Task: estimate the PBEsol result for SnAgCa₂ [Amm2, orthorhombic] (-1.2% equibiaxial strain in (100)).
Answer: computed Eg 0.0 eV

Q: What does mBJ give for ordered AlP₀.₂₅As₀.₇₅ [Amm2, orthorhombic]?
A: The computed direct band gap is 2.149 eV.

Q: What does PET-OMat-S+D3(BJ) (machine-learned potential) give for wurtzite aluminum nitride [P6₃mc, hexagonal]?
A: The atomic volume is 10 Å³/atom.
Experiment gives it a volume of 10.43 Å³/atom (diffraction).

Task: estimate the TPSS result for bilayer strontium ruthenate (Sr₃Ru₂O₇) [I4/mmm, tetragonal].
Answer: net magnetization 0.3 Bohr magnetons per atom

Task: estimate the PBEsol result for ordered GeSe₀.₅Te₀.₅ [Cm, monoclinic] (-2% equibiaxial strain in (010)).
Answer: atomic volume 23 Å³/atom

Q: What does r²SCAN give for YSc2P3 [P4/mmm]?
A: The density of states within about 0.4 eV of the Fermi energy is 0.091 states/eV per atom.

Q: What does LDA give for Sn₄CuFe₆ [R3̄m, rhombohedral] (under 5 GPa pressure)?
A: The net magnetization is 1.1 Bohr magnetons per atom.

Q: What does HSE06 give for ordered Ge₀.₅Si₀.₅O₂ [P2₁, monoclinic] (-2.4% equibiaxial strain in (100))?
A: The computed direct band gap is 5.766 eV.